Computed values

Compound & Space group & Case & Functional & Remark & Result & observed \\
\hline
Ga$_{3}$InAs$_{2}$P$_{2}$ & Pm, #6 & neutral antisite indium on the gallium sublattice (site 2 of 6), simulation box of 32 atoms & GGA-PBEsol & - & calculated width of the largest electronic gap close to E$_{F}$ 0.430 eV; calculated highest occupied to lowest unoccupied eigenvalue gap 0.430 eV & - \\
w-BN & P6$_{3}$mc, #186 & substitutional zinc impurity at the boron site, 1-in-18 replacement & HSE & - & calculated width of the largest electronic gap close to E$_{F}$ 5.694 eV; calculated highest occupied to lowest unoccupied eigenvalue gap 0.000 eV; maximum spin magnetic moment on a single atom 0.156 μB & undoped BN (phase not stated): band gap 5.9 eV (298 K) \\
AlIn$_{2}$P$_{2}$As & P3m1, #156 & substitutional silicon impurity at the arsenic site, 1-in-4 replacement & GGA-PBEsol & doubtful: the moment doesn't fit the electron count, so bands are partly filled on this k-mesh & calculated width of the largest electronic gap close to E$_{F}$ 0.372 eV; calculated highest occupied to lowest unoccupied eigenvalue gap 0.000 eV & - \\
HfSi5N8 & Pm & Ce substituting for Si (site 5 of 5), 1 in 15 & PBE0 & - & calculated width of the largest electronic gap close to E$_{F}$ 3.905 eV; calculated highest occupied to lowest unoccupied eigenvalue gap 3.905 eV & - \\
cubic BaSnO3 & Pm-3m & - & GGA-PBEsol & - & calculated width of the largest electronic gap close to E$_{F}$ 0.856 eV; calculated highest occupied to lowest unoccupied eigenvalue gap 0.856 eV & band gap 3.17 eV (cubic perovskite, single crystal, 5 K, optical absorption) \\
ReNa$_{5}$O$_{6}$ & C2/m, #12 & - & GGA-PBE & - & calculated width of the largest electronic gap close to E$_{F}$ 2.215 eV; calculated highest occupied to lowest unoccupied eigenvalue gap 2.215 eV & - \\
In2SeS & P-6m2 & - & GGA-PBE & - & calculated width of the largest electronic gap close to E$_{F}$ 0.452 eV; calculated highest occupied to lowest unoccupied eigenvalue gap 0.452 eV & - \\
Ga$_{2}$CuLiSe$_{4}$ & I$\bar{4}$, #82 & substitutional silicon impurity at the gallium site (site 2 of 2), 1-in-8 replacement & optB88-vdW & - & calculated width of the largest electronic gap close to E$_{F}$ 0.510 eV; calculated highest occupied to lowest unoccupied eigenvalue gap 0.000 eV & - \\
ScY$_{3}$O$_{6}$ & P3m1, #156 & substitutional chlorine impurity at the oxygen site (next to 4 Y), 1-in-18 replacement & HSEsol & - & calculated width of the largest electronic gap close to E$_{F}$ 4.213 eV; calculated highest occupied to lowest unoccupied eigenvalue gap 0.261 eV; net spin magnetization integrated over the cell 1 μB; maximum spin magnetic moment on a single atom 0.145 μB & - \\
Sc2MnSe4 & I41/amd & Cr substituting for Mn, 1 in 4 & B3LYP & - & calculated width of the largest electronic gap close to E$_{F}$ 0.668 eV; calculated highest occupied to lowest unoccupied eigenvalue gap 0.000 eV; net spin magnetization integrated over the cell 19 μB; maximum spin magnetic moment on a single atom 4.399 μB & - \\
SnSiGe2 & Cm & neutral Ge-on-Si antisite (site 3 of 3), 36-atom cell & HSE & - & calculated width of the largest electronic gap close to E$_{F}$ 0.565 eV; calculated highest occupied to lowest unoccupied eigenvalue gap 0.565 eV & - \\
Mo2SSe2Te & P3m1 & As substituting for Se (site 1 of 2), 1 in 8 & DFT-LDA & - & calculated width of the largest electronic gap close to E$_{F}$ 0.304 eV; calculated highest occupied to lowest unoccupied eigenvalue gap 0.000 eV & - \\